First-principles data

Within PBEsol, SrFe2P2 (I4/mmm) is found to have a bulk resistivity × MFP, c direction of 19.32 10⁻¹⁶ Ω m².

ordered Mg0.5Cd0.5GeO2 (P4mm) was studied in PBEsol, where its average volume per atom equals 15.1 Å³/atom.

Within PET-OMat-S (machine-learned potential), InSn5 (F222) is found to have an isotropic shear modulus μ (Hill approximation) of 8.55 GPa and a Young's modulus (Voigt–Reuss–Hill average) of 24.08 GPa.

Measurements on InTe (Fm-3m) find a volume of 29.22 Å³/atom (diffraction). Within PBEsol+D3(BJ), indium(II) telluride (P-6m2) is found to have an average volume per atom of 32.5 Å³/atom.

Li4AsH (I41/a) (under uniaxial strain of -0.75% in the [001] direction) was studied in PW91, where its hole effective mass (harmonic mean over directions) equals 0.962 m_e.

Within RPBE, ordered Mg0.75Zn0.25O (P4/mmm) is found to have an average volume per atom of 10.2 Å³/atom.

ordered Sr0.875Ca0.125TiO3 (Pm-3m) was studied in MACE-MPA-0 (machine-learned potential), where its average volume per atom equals 12.2 Å³/atom.

Within vdW-DF-C09, ordered GeS0.2Te0.8 (I4/mmm) (remark: doubtful: the gap is so narrow that the bands may be crossed or inverted) is found to have a theoretical band gap of 0.09 eV.

ordered ZrGe0.5Si0.5O4 (P-4m2) ((100) in-plane biaxial strain of +1.5%) was studied in PBEsol, where its average volume per atom equals 24.7 Å³/atom.

Within HSE06@PBE, LiPSe2 (Cc) (+2.4% biaxial strain in the (100) plane) is found to have a theoretical lowest direct band-gap energy E_dir of 1.894 eV.

Within PBEsol, Ge2SSe (R-3m) is found to have an elastic constant C44 of 72.72 GPa.

PtAl3 (R-3m) (cell parameters taken from NiAl3) was studied in PBEsol, where its mean density of states in a window of roughly ±0.2 eV centred on EF equals 0.315 states/eV per atom and its mean magnitude of the group velocity on the Fermi surface equals 7.557 10⁵ m/s.

kyawthuite (bismuth antimonate) ((001) in-plane biaxial strain of -1%) was studied in PBEsol, where its longest Bi bond length in the first coordination shell equals 2.310 angstrom and its lattice strain Δd/d0 of the (001) planes equals 1.122 %.

As measured, SnO2 (rutile, P42/mnm) has a highest zone-centre phonon of 776 cm⁻¹ (B2g Raman). Within PBEsol, tin(IV) oxide (P3121) (remark: without LO-TO splitting) is found to have an ω_max(Γ) of 752 cm-1.

LaFeTlO4 (Cmme) was studied in PBE+U, where its enthalpy of formation equals -2.18 eV per atom.

LiPtAgGa (F-43m) was studied in MACE-MPA-0 (machine-learned potential), where its bulk elastic modulus equals 98 GPa.

Within PBE, indium gallium zinc oxide (R3m) ((0001) in-plane biaxial strain of +1.6%) is found to have an E(ε) − E(0) of 4.568 meV/atom and an average in-plane normal stress (+ tensile, − compressive) of 3.647 GPa.

ZnTlScO4 (R3m) was studied in PBE, where its electron band mass equals 0.22 m_e.

Measurements on BP (cubic, F-43m) find a formation enthalpy of -29 kcal/mol, or -0.629 eV/atom (295 K, from violet phosphorus). BP (P63/mmc) was studied in rVV10, where its enthalpy of formation equals -0.07 eV per atom.

Within PBEsol, Pd2CuSn (P-6m2) is found to have an average volume per atom of 17.6 Å³/atom.

WRuIrCo (Pmmm) (under uniaxial strain of +1.5% in the [100] direction) was studied in optB88-vdW, where its theoretical band gap equals 0.00 eV.

Within PBE, CrZn2Te3 (Imm2) is found to have an average volume per atom of 29.9 Å³/atom.

Within PBEsol, LaScAl2O6 (P-3m1) (cell parameters taken from LaYAl2O6) is found to have a theoretical band gap of 3.06 eV.

Within PBE, Hg5Sn (R32) (under uniaxial strain of +3% in the [0001] direction) is found to have an average volume per atom of 26.7 Å³/atom.

Sr2HfNbO6 (P4/mmm) was studied in SevenNet-0 (machine-learned potential) (remark: without LO-TO splitting), where its ω_max(Γ) equals 679 cm-1.

Ag2Cu3Al3 (C2/m) was studied in PBEsol, where its average volume per atom equals 14.1 Å³/atom.

Within PBEsol, Si7C (Amm2) (-3.6% biaxial strain parallel to (001), zero out-of-plane strain) is found to have a mean density of states in a window of roughly ±0.2 eV centred on EF of 0.110 states/eV per atom.

ordered W0.5Mo0.5O3 (Pc) was studied in rSCAN, where its theoretical band gap equals 1.92 eV.

tantalum(III) nitride (P63mc) was studied in SCAN, where its mean density of states in a window of roughly ±0.2 eV centred on EF equals 0.190 states/eV per atom.

Within PBEsol, HfZrNi2Al2 (Amm2) (-2% biaxial strain in the (001) plane) is found to have an average volume per atom of 15.0 Å³/atom.

Within PBE, WAl4 (Cm) (+1% biaxial strain in the (010) plane) (remark: doubtful) is found to have a mean density of states in a window of roughly ±0.4 eV centred on EF of 0.286 states/eV per atom.

HfPtS4 (P2/m) (+2% biaxial strain parallel to (100), zero out-of-plane strain) was studied in GW (G₀W₀@PBE) (remark: doubtful: the step to a band edge, which was taken from another method's bands, may not hold here), where its theoretical band gap equals 1.38 eV.